Task: estimate the PET-MAD-S 1.6 (machine-learned potential) result for AgLi<sub>2</sub>Sb (space group Cmcm, orthorhombic) (+0.8% isotropic strain within the (001) plane).
Answer: lowest zone-center optical phonon frequency (negative if imaginary) 42.98 1/cm

Q: What does DFT (LDA) give for B1 sodium iodide?
A: The V/N is 31.1 Å3/atom.
Measurements on NaI (Fm-3m) find a volume of 33.90 Å³/atom (diffraction).